Formula & Symmetry & System & Functional & Result & experiment \\
\hline
W₂Se₃Te & - & 2D sheet & r²SCAN & lattice constant a 3.376 Å; lattice constant b 5.836 Å; mean distance to the nearest neighbour 2.566 Å; height between the outermost atoms 3.536 Å; mean distance from W to its 6 nearest neighbours 2.585 Å & - \\
theta-TaN & P-6m2 & - & PBE & lattice constant a 2.950 Å; lattice constant c 2.898 Å; density 14.82 g/cm³; mean distance to the nearest neighbour 2.236 Å; mean distance from Ta to its 6 nearest neighbours 2.236 Å & a = 2.938, c = 2.883 Å (diffraction); TaN (ε, hexagonal B35): density = 14.3 g/cm³ \\
MoGaAs & I4mm & - & PBEsol & lattice constant a 3.280 Å; lattice constant c 8.346 Å; density 8.898 g/cm³; mean distance to the nearest neighbour 2.648 Å; shortest distance between two atoms 2.629 Å & - \\
orthorhombic SiO₂ & Ima2 & - & PBEsol & lattice constant a 9.821 Å; lattice constant b 8.645 Å; lattice constant c 5.148 Å & - \\
CdInGaSe4 & I-4 & - & PBE & lattice constant a 5.859 Å; lattice constant c 11.57 Å & - \\
orthorhombic LiAg₃O₂ & Ibam & - & PBE & lattice constant a 6.065 Å; lattice constant b 10.01 Å; lattice constant c 5.733 Å & a = 5.974, b = 9.945, c = 5.694 Å (diffraction, on the paper's own axes) \\
trigonal TiMoSe₂Te₂ & P3m1 & - & r2SCAN+D3(BJ) & lattice constant a 3.508 Å; lattice constant c 13.42 Å & - \\
monoclinic GaAl₅ & C2/m & - & PBEsol & lattice constant a 12.41 Å; lattice constant b 2.911 Å; lattice constant c 5.612 Å; density 3.445 g/cm³; mean distance to the nearest neighbour 2.796 Å; β of the conventional cell 103.3 ° & - \\
rock-salt SnP & Fm-3m & - & PBEsol & lattice constant a 5.515 Å & a = 5.536 Å (NaCl type, high-pressure phase quenched to ambient, powder X-ray diffraction) \\
monoclinic Bi₃SbTe₆ & Cm & substitutional arsenic on the tellurium site (AsTe) (site 1 of 6), 1 in 18 & PBE+D3(BJ) & lattice constant a 7.508 Å; lattice constant b 4.319 Å; lattice constant c 20.20 Å; mean distance from the doped site to its 3 nearest neighbours 2.844 Å; change in volume per atom -1.969 % & - \\
Ba2CaIrO6 & Fm-3m & - & LDA & lattice constant a 8.254 Å & a = 8.364 Å (298 K, diffraction) \\
monoclinic Ga₃Al₂Sb₅ & Cm & - & PBEsol & lattice constant a 7.517 Å; lattice constant b 4.340 Å; lattice constant c 17.88 Å & - \\